DFT results

Q: What does r²SCAN+D3(BJ) give for Mo4Se5Te3 (Pm)?
A: The length of lattice vector a is 5.860 Å, the b-axis length is 3.388 Å, the lattice constant c is 13.57 Å, the density is 7.161 g/cc, the mean nearest-neighbour (NN) spacing is 2.573 Å and the conventional unit cell angle β is 90.85 degrees.

Q: What does DFT-PBEsol give for Al (Fm-3m) (at 16 GPa)?
A: The mean atomic volume is 14.0 A^3/atom.
When Al (Fm-3m) at ambient pressure is measured, the volume is 16.60 Å³/atom (diffraction).

Q: What does DFT (LDA) give for EuAl2Si2 (P-3m1) (+1.5% uniaxial strain along [0001])?
A: The net magnetic moment μ is 1.40 μB/atom.
In the lab, unstrained EuAl2Si2 (P-3m1) shows a saturation moment per atom of 1.4 μB (single crystal, in a saturating field, 2 K, SQUID magnetisation).

Q: What does DFT-PBE give for ZrCrN2 (P4/mmm)?
A: The electronic density of states near the Fermi level (within about 0.2 eV) is 0.372 states/eV per atom, the mean Fermi velocity ⟨vF⟩ is 5.528 10⁵ m/s, the spin polarization ratio near the Fermi energy is 25.36 % and the largest local spin magnetic moment μ_spin is 2.788 μ_B.

Task: estimate the DFT-HSE06 result for PbAl2HfO6 (R32).
Answer: calculated direct band gap 4.387 eV

Task: estimate the revPBE result for NbW (Cmmm) (at 6 GPa).
Answer: electronic density of states near the Fermi level (within about 0.2 eV) 0.636 states/eV per atom

Task: estimate the DFT-r2SCAN result for In2Ga3AlP6 (Cm) (at a pressure of 3 GPa).
Answer: length of lattice vector a 19.40 Å, b-axis length 3.597 Å, lattice constant c 6.936 Å, density 4.598 g/cc, mean nearest-neighbour (NN) spacing 2.386 Å and d_min(Al–first shell) 2.372 Å

Task: estimate the MACE-MPA-0 (machine-learned potential) result for CoPt2NiSi4 (Pm) ((010) in-plane biaxial strain of -3%).
Answer: energy relative to the unstrained structure 16.57 meV/atom and mean in-plane stress σ∥ (positive = tensile) -6.822 GPa

Task: estimate the HSE06@PBE result for CdBiS2Br (C2/m).
Answer: calculated electronic band gap 2.56 eV

Q: What does DFT-PBEsol give for β-Fe2PO5 (I4_1/amd) (ε_[110] = +0.5%, uniaxial)?
A: The net magnetic moment μ is 0.00 μB/atom.

Task: estimate the LAK result for Mg4Si3GeN8 (P1).
Answer: CBM effective mass 0.35 m_e

Task: estimate the DFT-PBEsol result for a nanosheet of NbTe2 (lattice fixed to that of VTe2).
Answer: mean nearest-neighbour (NN) spacing 2.775 Å, out-of-plane distance between the outermost atoms 3.802 Å and average Nb-site bond length (6 nearest neighbors) 2.775 Å

Task: estimate the DFT-r2SCAN result for SnSiC2 (R3m).
Answer: calculated electronic band gap 0.00 eV

Q: What does rev-vdW-DF2 give for WMoTe4 (Pm)?
A: The electronic density of states near the Fermi level (within about 0.4 eV) is 0.308 states/eV per atom.

Q: What does B3LYP give for HfTiO4 (C2) (-2% biaxial strain in the (001) plane)?
A: The calculated electronic band gap is 4.24 eV.
When HfTiO4 (orthorhombic, Pbcn) is measured, the optical gap is 3.42 eV (nanostructure, nanocrystalline sputtered film, allowed indirect transition, optical transmission).

Q: What does GW (G0W0 from PBE) give for HfSnO4 (P-4m2)?
A: The calculated direct band gap is 3.332 eV.

Task: estimate the DFT-PBE result for HfTi3O8 (Cmmm).
Answer: enthalpy of formation -3.15 eV per atom

Q: What does PET-OMat-S (machine-learned potential) give for zinc-blende MnN (F-43m) ((110) in-plane biaxial strain of +2%)?
A: The lowest Γ-point phonon frequency excluding acoustic modes (imaginary reported as negative) is 543.0 cm-1.

Task: estimate the DFT-PBE result for GeSi2N4 (Pm) (at a pressure of 20 GPa).
Answer: total (electronic + ionic) dielectric constant 8.9

Q: What does MS2 give for a sheet of GeC (+0.8% uniaxial strain along a shortest lattice vector)?
A: The energy relative to the unstrained structure is 1.248 meV/atom and the σ2D (uniaxial, tensile positive) is 1.174 N/m.

Task: estimate the PBE+rVV10L result for PbRuO3 (Pm-3m).
Answer: calculated electronic band gap 0.00 eV

Task: estimate the PBE+U result for Li5CrF8 (R-3m).
Answer: length of lattice vector a 5.839 Å and lattice constant c 14.79 Å

Task: estimate the LAK result for PtPdNi2Si4 (Pm) (-1% biaxial strain in the (010) plane).
Answer: calculated electronic band gap 0.00 eV

Q: What does WC give for B2 WMo (remark: doubtful: the k-mesh, or the interpolation on it, may be too coarse)?
A: The mean Fermi velocity ⟨vF⟩ is 6.154 10⁵ m/s.

Task: estimate the DFT-PBE result for InAlSb2 (R3m).
Answer: length of lattice vector a 4.545 Å, lattice constant c 22.28 Å, density 4.815 g/cc, mean nearest-neighbour (NN) spacing 2.740 Å, d_min(In–first shell) 2.823 Å and largest In–ligand distance in the first coordination shell 2.867 Å

Task: estimate the DFT-PBE result for Ge2Si5 (Imma).
Answer: length of lattice vector a 3.920 Å, b-axis length 27.45 Å, lattice constant c 5.541 Å, density 3.183 g/cc and mean nearest-neighbour (NN) spacing 2.385 Å

Task: estimate the DFT-r2SCAN result for In5ScN6 (P31m).
Answer: C13 98.79 GPa, C33 212.4 GPa, C44 50.59 GPa, isotropic Poisson ratio (VRH) 0.332, isotropic aggregate VP 5.807 km s⁻¹ and transverse acoustic velocity vT in polycrystalline form 2.910 km s⁻¹

Task: estimate the DFT-PBEsol result for Re3C (Cmcm).
Answer: enthalpy of formation 0.12 eV per atom

Task: estimate the WC result for CoFe (Cmm2) (+1.5% biaxial strain in the (010) plane).
Answer: net magnetic moment μ 2.15 μB/atom
When unstrained CoFe (ordered CsCl type, Pm-3m) is measured, the saturation moment per atom is 2.5 μB (298 K, atomically ordered, approximate value).

Task: estimate the DFT-r2SCAN result for SrCaTi2O6 (Imm2).
Answer: enthalpy of formation -3.48 eV per atom

Task: estimate the SevenNet-0 (machine-learned potential) result for PtNiSi2 (Pmn2_1) (ε_[010] = -1%, uniaxial).
Answer: mean atomic volume 13.8 A^3/atom

Task: estimate the PET-MAD-S 1.6 (machine-learned potential) result for Nb2Ta3 (I4/mmm).
Answer: Hill shear modulus 25.19 GPa, Hill Young's modulus EH 70.72 GPa, C11 151.6 GPa, C12 107.9 GPa, C13 108.4 GPa and C33 148.1 GPa